DFT results

PBE+D3(BJ) predicts that Sb<sub>4</sub>As<sub>3</sub>I<sub>3</sub> (space group C2/m) (+1% isotropic strain within the (001) plane) has a longest distance from Sb to its first shell of neighbours of 3.625 Å and a strain normal to the (001) plane of -1.190 %.

vdW-DF-C09 gives Co2Cu (space group I4/mcm) a density of states within about 0.2 eV of the Fermi level of 1.121 states/eV per atom, a spin polarisation near the Fermi level of -70.50 % and a largest spin moment on one atom of 1.585 μB.

DFT (LDA) gives BaSrTi<sub>2</sub>O<sub>6</sub> (space group P4/mmm) a mean electron mass of 0.53 electron masses.

DFT-r2SCAN predicts that Ba<sub>6</sub>Cr<sub>5</sub>O<sub>15</sub> (space group R32) has a largest spin moment on one atom of 2.690 μB.

DFT-r2SCAN predicts that Ru<sub>3</sub>Ga<sub>4</sub> (space group C2/m) (+0.5% isotropic strain within the (100) plane) has a computed band gap of 0.0 eV.

DFT-PBE gives rutile GeO2 (space group P42/mnm) a mean electron mass of 0.23 electron masses.

revTPSS gives W<sub>2</sub>MoS<sub>9</sub> (space group Cmmm) a density of states within about 0.4 eV of the Fermi level of 0.566 states/eV per atom.

DFT-PBE predicts that Sr<sub>2</sub>GeMnO<sub>6</sub> (space group P-3m1) (pressurized to 6 GPa) (remark: not the ground state) has a net moment of 0.3 μB per atom.

DFT-PBEsol gives Hf<sub>2</sub>N<sub>2</sub>S (space group P-3m1) a volume of 14 Å³ per atom.

Experiment gives NaBr (Fm-3m) an electronic permittivity of 2.59 and a refractive index of 1.6412 (at 589.3 nm). AM05 gives B1 NaBr a mean electronic relative permittivity of 2.837, a long-wavelength refractive index (mean over directions) of 1.685 and a birefringence (extraordinary less ordinary index) of 0.000.

PET-OMat-S (machine-learned potential) predicts that Zn<sub>5</sub>Se<sub>2</sub>Te<sub>3</sub> (space group R3m) has an elastic constant C44 of 19.36 GPa.

DFT-PBE predicts that K<sub>3</sub>Cl<sub>2</sub>Br (space group P-3m1) (+1% isotropic strain within the (0001) plane) has a volume of 30 Å³ per atom.

PET-MAD-S 1.6 (machine-learned potential) gives CdZnSe2 (space group R3m) (remark: without LO-TO splitting) a top optical phonon of 209 cm⁻¹.

PET-OMat-S (machine-learned potential) gives HfZrNi6 (space group P-6m2) a volume of 13 Å³ per atom.

As measured, CdS (P63mc) has an electron mass of 0.21 m_e (hexagonal). mBJ predicts that greenockite (CdS) has a mean electron mass of 0.25 electron masses.

DFT-PBEsol predicts that InGaNSb (space group Pmm2) has a lowest optical phonon at the zone centre (negative if imaginary) of 79.37 cm⁻¹.